Calculated properties

With DFT (PBE), we obtain for AgMgP (Pnma, orthorhombic) a density of 5.096 g/cc, a ⟨d_NN⟩ of 2.575 angstrom, a lattice constant a of 6.843 angstrom, a cell length b of 3.990 angstrom, a unit-cell parameter c of 7.788 angstrom and an average distance from the Ag site to its 4 nearest neighbors of 2.654 angstrom. With DFT (PBEsol), we obtain for HfNbO₈Zr₂ (P4̄m2, tetragonal) (remark: doubtful) a N(E) within ~0.4 eV of E_F of 0.252 states/eV per atom. Calculations on CuF₄Ni (Cmmm, orthorhombic) (+3% uniaxial strain along [100]) with DFT (PBE) (remark: doubtful) yield a N(E) within ~0.2 eV of E_F of 0.632 states/eV per atom, a spin polarization around the Fermi energy of 94.25 %, a largest on-site spin moment of 1.567 μ_B, a strain energy E_s of 5.461 meV atom⁻¹ and a uniaxial normal stress (compression negative) of 4.392 GPa. With GFN1-xTB (tight binding), we obtain for C₂Ge₂PbSi₃ (Cm, monoclinic) an average volume per atom of 19.1 Å³/atom. Calculations on ordered PbZr₀.₅Ti₀.₅O₃ (P4mm, tetragonal) (+1.5% uniaxial strain along [100]) with PET-OMAD-S+D3(BJ) (machine-learned potential) yield an average volume per atom of 13.1 Å³/atom. Calculations on ZnBeSeTe (P3m1) with WC yield an effective mass of electrons of 0.14 m_e. Calculations on α-gallium oxide (-1.6% biaxial strain in the (0001) plane) with DFT (PBEsol) yield an average volume per atom of 9.5 Å³/atom. In the lab, unstrained Ga2O3 (C2/m) shows a volume of 10.44 Å³/atom (273 K, diffraction). With rev-vdW-DF2, we obtain for CaHfAs2 (R-3m) a calculated bandgap energy of 0.00 eV. With DFT (PBE), we obtain for IrNb₂O₈Ru (Cmmm, orthorhombic) (+3% uniaxial strain along [010]) a lattice constant a of 6.611 angstrom, a cell length b of 6.873 angstrom, a unit-cell parameter c of 6.187 angstrom, a density of 7.172 g/cc, a ⟨d_NN⟩ of 2.022 angstrom and a shortest O–neighbor distance in the first coordination shell of 2.005 angstrom. With DFT (PBEsol), we obtain for MoN₃NbTi (P3m1, trigonal) a N(E) within ~0.2 eV of E_F of 0.440 states/eV per atom. Calculations on B₂CoFe (P2₁/m, monoclinic) with DFT (r2SCAN) yield a N(E) within ~0.2 eV of E_F of 0.463 states/eV per atom, a spin polarization around the Fermi energy of -58.31 % and a largest on-site spin moment of 1.547 μ_B. With DFT (PBEsol), we obtain for CoNiSi₆V (I4mm, tetragonal) a N(E) within ~0.2 eV of E_F of 0.318 states/eV per atom. Calculations on ordered In₀.₅Ga₀.₅Se₀.₅Te₀.₅ (P6̄m2, hexagonal) with PBE+D3(BJ) yield an average volume per atom of 29.8 Å³/atom. Calculations on aluminum nitride (AlN) (P6₃/mmc, hexagonal) with GW (G0W0 from PBE) yield a calculated bandgap energy of 3.26 eV. In experiments on AlN (2H, P63mc), the band gap is 6.2 eV (300 K). With DFT (PBE), we obtain for NbSi₆VW (I4mm, tetragonal) a N(E) within ~0.2 eV of E_F of 0.289 states/eV per atom. Calculations on γ-titanium monohydride (P4₂/mmc, tetragonal) (+3% biaxial strain in the (001) plane) with LDA (VWN) yield a N(E) within ~0.2 eV of E_F of 0.673 states/eV per atom and a mean magnitude of the group velocity on the Fermi surface of 2.363 10⁵ m/s.